Calculated properties

barium monoferrite (BaFe2O4) (Pc)
functional: r²SCAN+U
V/N: 17.6 Å³/atom
experimental value: BaFe2O4 (Cmc21): volume 15.40 Å³/atom (diffraction)

Na2ThSnSe4 (P2/m)
functional: r²SCAN+rVV10
formation energy: -1.41 eV atom⁻¹

Ba2CoSi2O7 (P-421m)
functional: r²SCAN
remark: the magnetic order is undecided
max. atomic moment: 2.48 Bohr magnetons
net magnetization: 0.00 T
FM stabilisation energy against the most favourable competing order: -6 meV per magnetic atom

Ba2SbI (Fm-3m)
functional: r²SCAN
calculated band gap: 1.15 eV

thallium indium selenide (TlInSe2) (Cm)
functional: rev-vdW-DF2
magnetic moment: 0.00 μ_B/atom

BaAu2SnS4 (I222)
functional: HSE
magnetic moment: 0.00 μ_B/atom

Rh3ZnAl2 (P-3m1)
functional: r²SCAN
formation energy: -0.98 eV atom⁻¹

magnesium fluorotitanate (MgTiF6) (R-3)
functional: r²SCAN+U
formation energy: -3.75 eV atom⁻¹